First-principles data

According to WC, Au3In2Sn in No. 12 (remark: doubtful: it relaxed to a cell whose proportions differ from the given one's by over 8%) has a cell volume per atom of 21.0 Å^3/atom.
According to PBEsol, Ba2Zr2Pd3O8 in No. 139 has a cell volume per atom of 14.9 Å^3/atom.
According to LDA, TaWMo2Se8 in No. 8 (+0.75% [010] uniaxial strain) has a cell volume per atom of 20.0 Å^3/atom.
At the PBEsol level, 14H-SiC in No. 156 shows a cell volume per atom of 10.4 Å^3/atom. As measured, it has a volume of 10.35 Å³/atom (diffraction).
According to EAM (force field), L12 Fe3Ni (-0.5% [001] uniaxial strain) has a cell volume per atom of 10.5 Å^3/atom.
According to PBEsol, ordered Ta2.5Nb2.5N6 in No. 150 has a cell volume per atom of 10.9 Å^3/atom.
At the GFN1-xTB (tight binding) level, B4N2AsP in No. 1 (+2% [001] uniaxial strain) shows a cell volume per atom of 10.3 Å^3/atom.
According to SevenNet-0 (machine-learned potential), diopside (CaMgSi2O6) in C2/c has a cell volume per atom of 11.4 Å^3/atom. When it is measured, the volume is 10.93 Å³/atom (10 K, diffraction).
According to PBE+D3(BJ), ordered Hf0.25Zr0.25Ti0.5S2 in No. 156 has a cell volume per atom of 19.9 Å^3/atom.
At the PET-OMat-S (machine-learned potential) level, ordered Ta0.6Nb0.4C in No. 12 ((010) in-plane biaxial strain of +2.4%) shows a cell volume per atom of 11.7 Å^3/atom.
At the PET-OMat-S (machine-learned potential) level, ordered Hf0.25Zr0.5Ti0.25O2 in No. 21 (+1.6% [001] uniaxial strain) shows a cell volume per atom of 13.8 Å^3/atom.
According to Stillinger-Weber (force field), 10H-ZnS ((10-10) in-plane biaxial strain of +1%) has a cell volume per atom of 19.9 Å^3/atom. When unstrained ZnS (10-layer polytype, P63mc) is measured, the volume is 19.76 Å³/atom (diffraction).
At the LDA level, As3N5 in No. 44 shows a cell volume per atom of 11.0 Å^3/atom.
At the PBEsol level, Co3Pt2Si10 in No. 12 shows a cell volume per atom of 13.8 Å^3/atom.
According to r²SCAN, Ti3Nb3Al2C4 in No. 156 has a cell volume per atom of 13.1 Å^3/atom.
According to PBEsol, body-centered cubic Mo ((001) in-plane biaxial strain of +0.8%) has a cell volume per atom of 15.5 Å^3/atom. Measurements on unstrained Mo (Im-3m) find a volume of 15.58 Å³/atom (diffraction).
At the PBE level, In2AlAs2Sb in No. 44 shows a cell volume per atom of 29.9 Å^3/atom.
According to PBE, B2AlP2As in No. 156 has a cell volume per atom of 15.4 Å^3/atom.
At the r²SCAN level, LaGeNO2 in No. 24 shows a cell volume per atom of 11.6 Å^3/atom.
According to PBEsol, MnCu3 in Cmmm (remark: not the ground state) has a cell volume per atom of 11.8 Å^3/atom.
According to EAM (force field), Fe2Pt3Ni3 in Cmmm (-3% uniaxial strain along [010]) has a cell volume per atom of 12.1 Å^3/atom.
According to PBEsol, GeC2O6 in No. 21 has a cell volume per atom of 10.5 Å^3/atom.
According to PET-OMat-S (machine-learned potential), CrB-type HfAl in Cmcm has a cell volume per atom of 19.0 Å^3/atom.
According to PBE, delafossite ScCuO2 in No. 166 has a cell volume per atom of 13.0 Å^3/atom. In the lab, it shows a volume of 12.75 Å³/atom (diffraction).
At the PBEsol level, NaTa3O8 in No. 59 (-1.2% [010] uniaxial strain) shows a cell volume per atom of 14.2 Å^3/atom. In experiments on unstrained NaTa3O8 (Ibam), the volume is 11.05 Å³/atom (diffraction).
According to PBE, CoNiB2 in No. 31 (-0.5% [100] uniaxial strain) has a cell volume per atom of 7.9 Å^3/atom.
According to r²SCAN, PbSn4Te5 in No. 139 has a cell volume per atom of 32.9 Å^3/atom.
According to PET-OMat-S (machine-learned potential), ZnTiH6 in No. 74 (remark: doubtful: it relaxed to a cell whose proportions differ from the given one's by over 8%) has a cell volume per atom of 9.2 Å^3/atom.
At the rigid-ion Morse (force field) level, ordered Mg0.25Zn0.75O in No. 6 shows a cell volume per atom of 11.7 Å^3/atom.
At the PBE level, Ru2PtNiGe4 in No. 6 ((001) in-plane biaxial strain of -0.8%) shows a cell volume per atom of 15.0 Å^3/atom.
According to Buckingham (force field), brookite TiO2 in No. 61 (-3% [001] uniaxial strain) has a cell volume per atom of 10.5 Å^3/atom. In experiments on unstrained TiO2 (Pbca), the volume is 10.72 Å³/atom (diffraction).
According to PBEsol, Nb2O5 in No. 10 has a cell volume per atom of 13.7 Å^3/atom. In experiments on Nb2O5 (C2/c), the volume is 11.91 Å³/atom (diffraction).